DFT results

According to AM05, Zn2SeTe (P3m1) has a bulk modulus B of 61 GPa.
At the MACE-MPA-0 (machine-learned potential) level, HfZrTa2O8 (Pmmm) shows a Voigt–Reuss–Hill shear modulus of 70.16 GPa and a modulus of elasticity (Hill average) of 190.2 GPa.
According to GGA-PBEsol, Zr₃BaO₆ (P4/mmm) has a cell volume per atom of 13.9 Å3/atom.
At the GGA-PBE level, Nb₂HfPb₃O₉ (Cmmm) (remark: doubtful: it includes the strain energy of another functional's geometry) shows a formation energy from the elements of -2.14 eV per atom.
At the MACE-MPA-0 (machine-learned potential) level, Mg2TiO4 (Fd-3m) (at 10 GPa) shows a cell volume per atom of 10.2 Å3/atom.
At the AM05 level, a sheet of B2PN (+1.5% biaxial strain in its plane) shows a calculated E_gap of 1.77 eV.
At the GGA-PBEsol level, Cu₂TlBr₃ (Cmcm) (with the lattice vectors of CsCu₂Br₃) shows a CBM effective mass of 0.33 mₑ.
At the GGA-PBE level, Ge₂Si₃C₃Sn₂ (R3m) shows a formation energy from the elements of 0.47 eV per atom.
According to GGA-PBE, Cd₂SeTe (R3m) has a Voigt–Reuss–Hill shear modulus of 13.98 GPa, a modulus of elasticity (Hill average) of 37.48 GPa, a single-crystal elastic constant C11 of 61.34 GPa, a single-crystal elastic constant C12 of 29.18 GPa and a single-crystal elastic constant C13 of 26.09 GPa.
According to PET-OMat-S (machine-learned potential), Hf₄Sr₂PbBaO₁₂ (I4/mmm) ((001)-plane biaxial strain: +1%) has a strain energy of 3.159 meV/atom and an average of the two in-plane principal stresses (tension taken as positive) of 3.447 GPa.
At the GGA-PBEsol level, Pb₄GeCSn₂ (Pm) shows a formation energy from the elements of 0.41 eV per atom.
At the GW (G₀W₀@LDA) level, zinc blende cadmium monosulfide shows a calculated E_gap of 1.99 eV. As measured, it has a band gap of 2.4 eV (zincblende, 300 K, direct).
According to SevenNet-l3i5 (machine-learned potential), AlFeLa₂O₆ (P4/mmm) has a minimum optical phonon frequency ω_min at the Γ point (imaginary modes negative) of -149.5 cm⁻¹.
According to GGA-PBE, a 2D sheet of Mo₂TaZrSe₈ has a mean nearest-neighbor separation of 2.579 Å, a vertical distance between the top and bottom atoms of 3.419 Å, a unit cell dimension a of 6.904 Å, a unit-cell parameter b of 12.02 Å and a Zr-site bond length averaged over the 6 nearest neighbours of 2.671 Å.
At the PET-OMat-S (machine-learned potential) level, Li2HfVO4 (P4/mmm) shows a cell volume per atom of 9.7 Å3/atom.
According to GGA-PBE, In₁₃Pd₇Fe₆ (R-3) has a max. atomic spin moment m_s of 2.440 μ_B.
According to SevenNet-0 (machine-learned potential), Ti₂VHfO₈ (Cmmm) (uniaxial [100] strain of +1.6%, laterally clamped) has a strain energy of 3.400 meV/atom and a uniaxial stress (tension positive) of 5.943 GPa.
According to r²SCAN, VSi (Pnma) has a formation energy from the elements of -0.42 eV per atom.
According to GGA-PBE, Ta₃V₂C₅ (C2/m) has a DOS within ~0.2 eV of E_F of 0.492 states/eV per atom.
According to optB88-vdW, hafnium disilicide (P6/mmm) (remark: doubtful: it includes the strain energy of another functional's geometry) has a formation energy from the elements of -0.04 eV per atom.
According to rev-vdW-DF2, VMoS₄ (P-6m2) (ε_[1-100] = -2%, uniaxial) has a DOS within ~0.2 eV of E_F of 0.355 states/eV per atom, a spin polarization near the Fermi level of -27.26 %, a max. atomic spin moment m_s of 0.612 μ_B, a strain energy of 4.298 meV/atom and a uniaxial stress (tension positive) of -3.843 GPa.
According to rev-vdW-DF2, PbSn₂Si (R3m) has a DOS within ~0.2 eV of E_F of 0.178 states/eV per atom and a mean magnitude of the group velocity on the Fermi surface of 6.020 10⁵ m/s.
At the GGA-PBEsol level, InScAlN3 (P3m1) (on the lattice of InGaAlN3) shows a CBM effective mass of 0.29 mₑ.
According to r²SCAN+D3(BJ), MoW₃S₂Te₆ (Pm) has a DOS within ~0.4 eV of E_F of 0.248 states/eV per atom.
At the MS2 level, PdMn (Pm-3m) (at 10 GPa) shows a DOS within ~0.2 eV of E_F of 0.471 states/eV per atom, a mean magnitude of the group velocity on the Fermi surface of 6.906 10⁵ m/s, a spin polarization near the Fermi level of -38.27 % and a max. atomic spin moment m_s of 3.880 μ_B. Experiment gives PdMn (P4/mmm) at ambient pressure an ordered moment of 4.4 μB (for Mn, neutron diffraction).
According to GGA-PBE, Zn₅S₄Se (R3m) has a calculated smallest valence-to-conduction band gap at the same k-point of 1.476 eV.
According to GGA-PBEsol, cubic perovskite lanthanum aluminium oxide ((111)-plane biaxial strain: +1.2%) has a strain energy of 4.184 meV/atom and an average of the two in-plane principal stresses (tension taken as positive) of 5.418 GPa.
According to revPBE, AlGa₃N₄ (Cm) (Cm atomic arrangement with 42% mixed pairs) has a calculated E_gap of 2.26 eV. When Al0.25Ga0.75N (alloy) is measured, the optical gap is 4.2 eV (film, nanostructure, 10 K, approximate absorption edge, waveguide layer in GaN quantum dot heterostructure, photoluminescence excitation).
According to RPBE, Ga₂W₃Hf₃ (R32) ((0001)-plane biaxial strain: +0.5%) has a DOS within ~0.2 eV of E_F of 1.022 states/eV per atom.
According to WC, Fe2PtMn9 (P4/mmm) has a calculated E_gap of 0.00 eV.
According to DFT-LDA, ThOTe (P4/nmm) has a cell volume per atom of 20.7 Å3/atom. In the lab, ThOTe (P4/nmm) shows a volume of 21.27 Å³/atom (100 K, diffraction).
At the GGA-PBE level, rock salt zirconium(IV) carbide shows a formation energy from the elements of -0.94 eV per atom. Experiment gives it a formation enthalpy of -47 kcal/mol (single crystal, 298.15 K).